First-principles data

Within HSE, Hf4CN3 in Cmmm is found to have a theoretical E_g of 0.0 eV.
Ag2CdSiS4 in Pmn21 (-0.8% biaxial strain in the (010) plane) was studied in B1WC, where its theoretical E_g equals 2.1 eV. In experiments on unstrained Ag2CdSiS4 (Pmn21), the band gap is 2.56 eV (powder, diffuse reflectance).
Within SOGGA11, SnCdRhRu in F-43m is found to have a theoretical E_g of 0.0 eV.
Within BEEF-vdW, Au4Zn3Ca in P4/mmm is found to have a theoretical E_g of 0.0 eV.